Simulation summary

[optB88-vdW] antifluorite Mg₂Si, +2.4% axial strain in the [111] direction: volume = 21.6 Å³ per atom [measured: unstrained Mg2Si (Fm-3m): volume = 21.34 Å³/atom (diffraction)]